First-principles data

Compound & Space group & System & Functional & Remark & Atomic volume [Å³/atom] & experimental value \\
\hline
γ-H2CdO2 & - & +1% uniaxial strain parallel to [100] & DFT (PBEsol) & - & 10 & unstrained H2CdO2 (Cm): volume 9.85 Å³/atom (diffraction) \\
CoPdNi2Si8 & Cm & P = 3 GPa & PET-OMat-S (machine-learned potential) & - & 14 & - \\
Mg2SSe & P3m1 & - & r2SCAN+D3(BJ) & - & 24 & - \\
TiNb2TaC4 & P2/m & under biaxial strain of +0.8% in the (010) plane & DFT (r2SCAN) & - & 11 & - \\
Hf3N4 & I-43d & - & SCAN & - & 15 & - \\
cubic perovskite CsCdBr3 & - & - & DFT (PBEsol) & - & 33 & volume 30.28 Å³/atom (diffraction) \\
ordered Sr0.5Ca0.5TiO3 & P4/mmm & P = 8 GPa & DFT (PBEsol) & - & 11 & - \\
SbTaS4 & Cm & P = 4.5 GPa & PBE+D3(BJ) & - & 19 & - \\
ordered Mg0.5Zn0.5O & P4/mmm & - & DFT (r2SCAN) & - & 10 & - \\
rock salt ZnO & - & - & PBEsol+U & - & 10 & ZnO (P63mc): volume 11.90 Å³/atom (298 K, diffraction) \\
NbMoS4 & P-6m2 & P = 1.5 GPa & GFN1-xTB (tight binding) & - & 17 & - \\
SrPbTi2O6 & I-42m & +1.5% biaxial strain in the (110) plane & DFT (PBE) & - & 13 & - \\
ordered Ga0.5In0.5Sb & P3m1 & under biaxial strain of +2% in the (0001) plane & PET-OMat-S (machine-learned potential) & - & 34 & - \\
ordered MgGe0.5Si0.5N2 & Pc & +1.6% uniaxial strain parallel to [100] & PET-MAD-S 1.6+D3(BJ) (machine-learned potential) & - & 11 & - \\
low-temperature Li3AsO4 & - & - & PET-MAD-S 1.6 (machine-learned potential) & - & 10 & - \\
CoNi7Ge4Si4 & Pm & - & DFT (r2SCAN) & - & 13 & - \\
WTi2VO8 & C222 & +3.6% uniaxial strain parallel to [010] & SevenNet-0 (machine-learned potential) & doubtful: it relaxed to a cell whose proportions differ from the given one's by over 8% & 12 & - \\
ordered AlTe0.25Se0.25S0.5 & P3m1 & - & PET-OMAD-S+D3(BJ) (machine-learned potential) & - & 23 & - \\
Sr2H3I & P-3m1 & -2% uniaxial strain along [1-100] & PET-OMat-S (machine-learned potential) & - & 20 & - \\
ordered Si0.5Ge0.5 & Cm & -0.8% uniaxial strain parallel to [010] & Tersoff (force field) & - & 21 & - \\
GeSi2C2 & R3m & at 0.5 GPa & GFN1-xTB (tight binding) & doubtful: it relaxed to a cell whose proportions differ from the given one's by over 8% & 14 & - \\
TaNbW2Si8 & Cmmm & Cmmm order with 50% unlike pairs & DFT (PBEsol) & - & 14 & - \\
Li2WFe3O8 & Cc & - & PBE+U & - & 11 & - \\
Cd2Hg3Se2Te3 & Imm2 & - & PET-OMat-S (machine-learned potential) & - & 34 & - \\